DFT results

When ordered K₀.₄Li₀.₆I in C2/m ([001]–[010] shear strain: +1.8%) is calculated with DFT (r2SCAN), the calculated minimum direct band gap is 4.645 eV.
When LaCoNiP2 in I-4m2 (+1% biaxial strain in the (001) plane) is calculated with hybrid DFT (HSE06), the calculated Eg is 0.00 eV.
When CaNbNO2 in P4mm is calculated with MACE-MPA-0 (machine-learned potential), the V/N is 13.9 Å^3/atom.
We ran DFT-LDA on WPt₅ in P6̄2m (P = 3 GPa) and found that its V/N is 14.6 Å^3/atom.
We ran DFT (r2SCAN) on WN₂ in Fd3̄m (remark: without LO-TO splitting) and found that its highest Γ-point phonon frequency is 1251 cm-1.
We ran DFT (r2SCAN) on LuMoO₄Cl in P1̄ ((001)-plane biaxial strain: -1%) and found that its low-frequency dielectric constant is 8.9.
We ran DFT (r2SCAN) on AuCuAl₂Te₄ in I4̄2m and found that its lowest optical-branch frequency at the BZ center (negative for an imaginary mode) is 36.46 cm-1.
We ran DFT (PBEsol) on ZnAl₄Sb₄S in R3m and found that its directional harmonic mean hole mass ⟨1/mh*⟩⁻¹ is 0.185 m_0.
We ran DFT (PBEsol) on GaSb in Pa-3 and found that its density of states within about 0.4 eV of the Fermi energy is 0.216 states/eV per atom.
We ran HISS on Hf₃Sn in Pm3̄m (in the Ti₃Sn lattice) and found that its calculated Eg is 0.00 eV.
When GaAl₄As₃N₂ in R3m is calculated with optPBE-vdW (remark: doubtful: it includes the strain energy of another functional's geometry), the formation energy from the elements is -0.42 eV atom⁻¹.
When CdIn2PbO6 in R-3 is calculated with DFT (r2SCAN), the lowest optical-branch frequency at the BZ center (negative for an imaginary mode) is 84.91 cm-1, the isotropic average of the lattice thermal conductivity tensor at 300 K is 6.177 W/mK, the lattice thermal conductivity κ⊥ (normal to c) at 300 K is 6.638 W/mK, the c-axis lattice thermal conductivity at 300 K is 5.256 W/mK and the orientation-averaged phonon thermal conductivity at 300 K for isotopically pure material is 6.196 W/mK.
We ran DFT (r2SCAN) on CdSnSe₂ in P4/mmm (in the PbSnSe₂ lattice) and found that its density of states within about 0.2 eV of the Fermi energy is 0.165 states/eV per atom and its Fermi velocity averaged over the Fermi surface is 6.880 10⁵ m/s.
When BaCaZn in P4/nmm is calculated with DFT (PBEsol), the resistivity–mean free path product in the basal plane is 14.96 10⁻¹⁶ Ω m², the ρλ along the c-axis is 30.02 10⁻¹⁶ Ω m², the Poisson's ratio (Voigt–Reuss–Hill average) is 0.224, the longitudinal wave speed cL in a polycrystal is 3.077 km/s, the polycrystalline shear wave velocity is 1.835 km/s and the θD from the mean sound velocity is 186.7 K.
When Ti₃Co₂Cu in P4/mmm is calculated with DFT (r2SCAN), the lattice constant a is 3.012 angstrom, the c lattice constant is 9.064 angstrom, the theoretical density is 6.563 g/cm³, the average nearest-neighbor distance ⟨dNN⟩ is 2.599 angstrom and the mean Cu–neighbor distance (14 nearest neighbors) is 2.803 angstrom.
When TaRhPb in F4̄3m is calculated with MS2, the V/N is 19.9 Å^3/atom.
When Sr₃Al₂O₆ in I4/mmm is calculated with mBJ, the effective mass of electrons is 0.71 m_0.
We ran DFT (PBEsol) on SrO in P63/mmc (started as P63/mmc) and found that its V/N is 19.8 Å^3/atom. Experimentally, SrO (Fm-3m) has a volume of 17.01 Å³/atom (diffraction).
We ran DFT (PBEsol) on SiO2 in P6322 (remark: without LO-TO splitting) and found that its highest Γ-point phonon frequency is 1242 cm-1. Measurements on SiO2 (rutile (stishovite), P42/mnm) find a highest zone-centre phonon of 967 cm⁻¹ (Raman scattering).
We ran r2SCAN+D3(BJ)-ATM on Cs₂PdH₆ in Fm3̄m (remark: without LO-TO splitting) and found that its highest Γ-point phonon frequency is 1965 cm-1.
When BaPdAs in P-6m2 is calculated with DFT (r2SCAN), the V/N is 26.2 Å^3/atom.
We ran DFT-LDA on K2NiF4-type Rb₂ZnF₄ and found that its calculated Eg is 4.15 eV.
We ran DFT (r2SCAN) on Ru2Ge3 in P-4c2 (+1.5% biaxial strain in the (001) plane) (remark: without LO-TO splitting) and found that its highest Γ-point phonon frequency is 315 cm-1.
We ran DFT (PBEsol) on La₂SnSe₄ in C2/m (remark: doubtful) and found that its low-frequency dielectric constant is 33.6.
We ran HSEsol on CaPd₂Zn₂ in Fmmm and found that its density of states within about 0.4 eV of the Fermi energy is 0.278 states/eV per atom.
We ran SevenNet-0 (machine-learned potential) on Sc₆Al₂O in Fm3̄m and found that its compression modulus is 100 GPa.
When β′-MoO₃ is calculated with DFT (PBEsol), the lowest optical-branch frequency at the BZ center (negative for an imaginary mode) is -38.55 cm-1, the mean electronic dielectric constant ε∞ is 6.195 and the n_avg (long-wavelength limit, mean over directions) is 2.489. Experiment gives MoO3 (Pnma) an electronic permittivity of 5.31 and a refractive index of 2.3.
When MoIr₃ in P6₃/mmc is calculated with PBEsol+DMFT, the largest long-lived d-shell local moment in the paramagnetic state is 0.064 μB, the maximum instantaneous local moment of a d shell is 1.756 μB and the quasiparticle mass renormalisation is 1.034.
When In2Al2NP3 in Pmm2 (-1.5% uniaxial strain along [010]) is calculated with hybrid DFT (HSE06), the calculated minimum direct band gap is 0.930 eV, the strain energy is 2.007 meV atom⁻¹ and the axial stress under uniaxial loading (tensile positive) is -2.168 GPa.
When ordered Ta₀.₅Nb₀.₅Pt in C2/m is calculated with PET-OMAD-S (machine-learned potential), the V/N is 15.9 Å^3/atom.
We ran GAM on ordered In₀.₅Ga₀.₅As₀.₇₅Sb₀.₂₅ in P3m1 (P = 1.5 GPa) (remark: without LO-TO splitting) and found that its highest Γ-point phonon frequency is 239 cm-1.
When Zn₂InAl₂ in I4/mmm is calculated with LDA+SOC, the density of states within about 0.2 eV of the Fermi energy is 0.278 states/eV per atom.